Calculated properties

CdBe₃Te₄ [I-42m] / r2SCAN+rVV10 / E_form -0.44 eV atom⁻¹
Li₉MoN₅ [I-4] / DFT (r2SCAN) / computed minimum vertical gap between the valence and conduction bands 2.65 eV
PdGa₂S₄ [P2/c] / DFT (r2SCAN) / site magnetic moment (max.) 0.80 Bohr magnetons / volume magnetization μ_0M 0.00 T / ferromagnetic stabilization energy relative to the lowest competing magnetic order -84 meV per magnetic atom
double perovskite Ba₂CaTeO₆ / DFT (r2SCAN) / theoretical density 6.01 g/cm^3 / energy of cohesion 5.18 eV atom⁻¹ [expt.: density = 6.04 g/cm³ (perovskite-type, X-ray density)]
Nb₄Mo₃Ge [Im-3m] / DFT (r2SCAN) / volume per atom 16.7 Å^3/atom
MnAl3Cr4O12 [P-1] / r2SCAN+U / E_form -2.68 eV atom⁻¹
Cs2LiAlAs2 [Ibam] / r2SCAN+rVV10 / G-modulus 17 GPa / Young's modulus 41 GPa
V₃Au [P4/nmm] / DFT (r2SCAN) / net magnetic moment μ 0.00 μ_B/atom
OsIr2 [P3112], (0001) surface / RPBE / E_ad of O using RPBE 0.58 eV / E_ad of N using RPBE -0.26 eV / difference in energy of adsorption (N minus O) at the GGA-RPBE level -0.84 eV
UB2O6 [C2/c] / r2SCAN+rVV10 / volume per atom 12.4 Å^3/atom [expt.: volume = 12.85 Å³/atom (diffraction)]
Ba₃Ag(PF₆)₈ [Fmm2] / DFT (r2SCAN) (remark: the magnetic order is undecided) / net magnetic moment μ 0.02 μ_B/atom
Li₁₅Al₁₆O₃₂ [R-3m] / DFT (r2SCAN) / theoretical density 3.39 g/cm^3 / energy of cohesion 5.66 eV atom⁻¹ / electronic density of states at the Fermi level N(E_F) 0.201 per eV per atom
Mg3MoO6 [R3] / hybrid DFT (HSE06) / computed minimum vertical gap between the valence and conduction bands 4.16 eV / computed E_g (with SOC) 3.97 eV / theoretical density 4.21 g/cm^3 / energy relative to competing phases 64 meV atom⁻¹
Ti2TaAuC2 [P63/mmc] / DFT (r2SCAN) / volume per atom 12.9 Å^3/atom
K2SbOF5 [P31] / r2SCAN+rVV10 / net magnetic moment μ 0.00 μ_B/atom
Ca₄Fe₅Ni₆ [P-62m] / DFT (r2SCAN) / volume per atom 16.8 Å^3/atom
YHf2Au7 [P4/nmm], (001) surface / DFT (r2SCAN) / γ_surf 1.09 J/m²
MgCu₃(11-20) surface [R-3m] / DFT (r2SCAN) / γ_surf 1.42 J/m²
RbK4Ba3Bi4Hf4O24 [P-43m] / DFT (r2SCAN) / bulk modulus B 148 GPa
AlSi₁₂C₁₂NH [P-3m1] / r2SCAN+rVV10 / volume per atom 10.3 Å^3/atom
AgIrO3 [P-1] / DFT (r2SCAN) / E_form -0.58 eV atom⁻¹
YAgO₂(01-12) surface [R-3m], against: InP / HSE06, as a correction to r2SCAN / HSE06 depth of the valence band maximum below the vacuum level 5.98 eV / depth of the HSE06 conduction band minimum below the vacuum level 2.15 eV
Ir₄CuB₃(001) surface [I4/mcm] / DFT-PBEsol / γ_surf 1.22 J/m²
Na2Zn11S12 [P-4m2] / r2SCAN+rVV10 / E_form -1.00 eV atom⁻¹
ordered Zr₀.₂₅Ti₀.₇₅N [Cmmm] / DFT (r2SCAN) / volume per atom 10.2 Å^3/atom
CaGd₇Al₇SiO₂₄ [P1] / DFT (r2SCAN) / bulk modulus B 204 GPa
MgNi2VW2O12 [P2/c] / DFT (r2SCAN) / bulk modulus B 159 GPa
Ba₂SrAs₂ [P2₁/c] / r2SCANh / computed band-gap energy 1.58 eV
Hg3CrO5 [P3] / DFT (r2SCAN) / G-modulus 14 GPa / Young's modulus 37 GPa
Ti₂IrBe(111) surface [Fm-3m] / DFT (r2SCAN) / E_vac − E_F 3.72 eV
KTl3UO5 [Cm], N on O's site / the study of a defect (r2SCAN, against HSE06's band edges) / E_form (mid-gap Fermi level, growth conditions favoring the defect) 3.08 eV
Nb₂ReNi₉ [C2/m] / DFT (r2SCAN) / G-modulus 99 GPa / Young's modulus 261 GPa